Computed values

monoclinic Bi3 C4 Cs1 K1 Se1 (space group Pm, No. 6) by r²SCAN+rVV10 => E_f -0.3 eV per atom
orthorhombic C1 N1 Ta1 W1 (space group Pmm2, No. 25) by DFT-PBEsol => E_f -0.7 eV per atom
monoclinic Ag5 Ba6 Te9 (space group Cm, No. 8) by DFT-r2SCAN => E_f -1.3 eV per atom
BaAlSi (space group P213) by DFT-r2SCAN => E_f -0.4 eV per atom
orthorhombic Al3 La1 Ni2 (space group Cmcm, No. 63) by DFT-r2SCAN => E_f -0.7 eV per atom
monoclinic Mg3 Sc8 Se16 Zn1 (space group P2/m, No. 10) by r²SCAN+rVV10 => E_f -1.7 eV per atom
cubic Co1 Ir1 P1 (space group F-43m, No. 216) by DFT-r2SCAN => E_f -0.5 eV per atom
orthorhombic Cs1 Cu1 Hg1 S4 Si1 (space group I212121, No. 24) by HSEsol => E_f -0.7 eV per atom
Laves phase CsBi2 (space group Fd-3m, No. 227) by r²SCAN+rVV10 => E_f -0.4 eV per atom
monoclinic Ge18 Hf17 (space group P21, No. 4) by DFT-PBEsol => E_f -0.7 eV per atom
Zr4BN (space group P-4m2) by DFT-r2SCAN => E_f -0.9 eV per atom
K2Ba5Mg4Mn8As12 (space group I4/mmm) by r²SCAN+rVV10 => E_f -1.0 eV per atom
rhombohedral Ba7 Mg2 Nb6 O24 (space group R-3m, No. 166) by DFT-HSE06 => E_f -3.0 eV per atom
monoclinic Ag1 F4 Li1 (space group P21/c, No. 14) by r²SCAN+rVV10 => E_f -1.9 eV per atom
monoclinic Cd3 Pd2 (space group C2/m, No. 12) by r²SCAN+rVV10 => E_f -0.3 eV per atom
LiZrTiTaC2S2 (space group R-3m) by DFT-r2SCAN => E_f -1.3 eV per atom
Pb5Hf4ZrO15 (space group R3m) by DFT-r2SCAN => E_f -2.8 eV per atom
monoclinic Ba1 N2 Ti1 (space group P21/c, No. 14) by r²SCAN+rVV10 => E_f -1.6 eV per atom
tetragonal P3 Sc4 (space group I4/mmm, No. 139) by DFT-r2SCAN => E_f -1.4 eV per atom
tetragonal Lu4 N5 Sc1 (space group I4/m, No. 87) by DFT-r2SCAN => E_f -2.0 eV per atom
hexagonal Na1 Nb1 S1 Se1 (space group P63mc, No. 186) by r²SCAN+rVV10 => E_f -1.3 eV per atom
monoclinic Ag1 Na1 Ni2 O8 V2 (space group P21/m, No. 11) by r²SCAN+rVV10 => E_f -1.9 eV per atom
tetragonal F1 Ga1 O1 (space group P41212, No. 92), spin-paired calculation by r²SCAN+rVV10 => E_f -2.5 eV per atom
marcasite-type nickel diselenide by DFT-r2SCAN => E_f -0.3 eV per atom; vs experiment: NiSe2 (Pa-3): formation enthalpy -108.9 kJ/mol (298 K, quoted from Gmelin's Handbook of Inorganic Chemistry)